Calculated properties

At the SevenNet-l3i5 (machine-learned potential) level, CoCu₂Al₂ (R3m, rhombohedral) shows an incompressibility of 170 GPa. According to PET-OMat-S (machine-learned potential), trigonal barium silicide has a G_VRH of 29.67 GPa, a Young's modulus (Voigt–Reuss–Hill average) of 74.03 GPa, an elastic stiffness c11 of 93.87 GPa, an elastic stiffness c12 of 30.82 GPa, an elastic stiffness c13 of 35.63 GPa and an elastic stiffness c33 of 58.10 GPa. According to GGA-PBE, Li₄Fe₃NiO₈ (R-3m, rhombohedral) ((0001) biaxial strain, ε = -3.6%) has a total magnetic moment per atom of 0.32 μ_B/atom. According to DFT-LDA, ordered W₀.₅Mo₀.₅S₁.₅Se₀.₅ (Cm, monoclinic) ((100) biaxial strain, ε = -3%) has a calculated band gap of 0.82 eV. At the DFT-LDA level, a sheet of Sb2Te3 (-0.5% biaxial strain in its plane) shows a minimum optical phonon frequency ω_min at the Γ point (imaginary modes negative) of 49.11 cm-1. At the GGA-PBE level, PdNiTl (Pnma) shows a total magnetic moment per atom of 0.00 μ_B/atom. According to GLLB-SC, ordered In₀.₅Al₀.₅N (R-3m, rhombohedral) ((0001) biaxial strain, ε = +1%) has a calculated minimum vertical band gap of 3.455 eV. In the lab, In0.5Al0.5N (alloy, wurtzite, P63mc) shows an optical gap of 2.56 eV (film, sputtered on sapphire, degenerate n-type 10^20-10^21 cm-3, Burstein-Moss shifted). At the revTPSS level, Hf₅O₄N (R-3m, rhombohedral) (remark: doubtful: it includes the strain energy of another functional's geometry) shows a formation energy of -2.13 eV per atom. At the DFT-LDA level, ordered Hg₀.₅Zn₀.₅Te (P3m1, trigonal) shows a ρ of 7.131 g/cm³, a ⟨d_NN⟩ of 2.673 Å, a cell length a of 4.402 Å, a lattice parameter c of 36.16 Å and an average of the 4 shortest interatomic distances from the Te site of 2.704 Å. According to LAK, 4H-carborundum (P6₃mc, hexagonal) (initial space group P63mc) (remark: doubtful: it includes the strain energy of another functional's geometry) has an energy relative to the P3m1 phase of -0.50 meV atom⁻¹. According to rigid-ion Morse (force field), magnesia (R-3m, rhombohedral) has a cell volume per atom of 9.6 A^3/atom. As measured, MgO (Fm-3m) has a volume of 9.34 Å³/atom (diffraction). According to rev-vdW-DF2, ordered Sc₀.₄Ga₀.₂Al₀.₄N (C2/m, monoclinic) (at the lattice parameters of Sc₂InAl₂N₅) has a directionally averaged hole effective mass (harmonic mean) of 0.444 m_e. According to GGA-PBE, Li2AuGe (F-43m) (at 1.5 GPa) has a cell length a of 6.208 Å, a ρ of 7.868 g/cm³, a ⟨d_NN⟩ of 2.688 Å, a distance from germanium to the closest atom in its first coordination shell of 2.688 Å, a longest Ge–neighbour distance in the first coordination sphere of 2.688 Å and a volumetric change of -2.187 %. Experimentally, Li2AuGe (F-43m) at ambient pressure has a = 6.17 Å (diffraction). At the MACE-MPA-0 (machine-learned potential) level, platinum(IV) sulfide (P6₃/mmc, hexagonal) (remark: doubtful: it includes the strain energy of another functional's geometry) shows an energy difference ΔE with respect to the octahedral 1T phase of 497.9 meV atom⁻¹. At the r2SCAN+D3(BJ) level, α-zirconium nitride bromide ((001) biaxial strain, ε = +1.6%) (remark: doubtful) shows a directionally averaged hole effective mass (harmonic mean) of 0.692 m_e and an energy difference ΔE with respect to the unstrained lattice of 6.609 meV atom⁻¹. At the revPBE level, BVCSn (P3m1, trigonal) shows a density of states N(E) averaged over approximately E_F ± 0.2 eV of 0.555 states/eV per atom and an average band velocity magnitude at E_F of 2.486 10⁵ m/s. At the MACE-MPA-0 (machine-learned potential) level, ordered Sn₀.₂₅Si₀.₇₅O₂ (C2, monoclinic) ((001) biaxial strain, ε = -2.4%) shows an average in-plane stress (tensile positive) of -0.809 GPa. According to GGA-PBEsol, rutile tantalum(IV) oxide has a cell volume per atom of 11.6 A^3/atom. In experiments on TaO2 (I41/a), the volume is 11.31 Å³/atom (diffraction). According to r2SCAN meta-GGA, MoHfO₄ (Cmmm, orthorhombic) (at a pressure of 8 GPa) has a density of states N(E) averaged over approximately E_F ± 0.2 eV of 0.228 states/eV per atom, a spin polarisation near the Fermi level of 100 % and a largest local magnetic moment (spin contribution) of 1.102 Bohr magnetons. At the GGA-PBE level, D022 tantalum trialuminide (I4/mmm, tetragonal) shows a density of states N(E) averaged over approximately E_F ± 0.2 eV of 0.155 states/eV per atom and an average band velocity magnitude at E_F of 3.495 10⁵ m/s. At the GGA-PBEsol level, ordered Ge₀.₅Si₀.₅C (R3m, rhombohedral) shows a ρ of 4.621 g/cm³, a ⟨d_NN⟩ of 1.909 Å, a cell length a of 3.164 Å, a lattice parameter c of 15.51 Å and an average of the 4 shortest interatomic distances from the Ge site of 1.965 Å. At the GGA-PBEsol level, Cs₂AgYCl₆ (Fm-3m, cubic) ((001) biaxial strain, ε = +2%) shows a total (electronic + ionic) dielectric constant of 13.6. At the DFT-LDA level, TaVS₅ (Pm, monoclinic) shows a ρ of 4.807 g/cm³, a ⟨d_NN⟩ of 2.269 Å, a cell length a of 4.530 Å, a lattice parameter b of 4.114 Å, a lattice parameter c of 7.274 Å and a conventional-cell β of 91.81 degrees. According to GGA-PBE, an ultrathin sheet of ordered W₀.₅Mo₀.₅Te₂ has a cell length a of 3.486 Å, a lattice parameter b of 6.339 Å, a ⟨d_NN⟩ of 2.754 Å and a z_max − z_min of the atomic positions of 4.165 Å.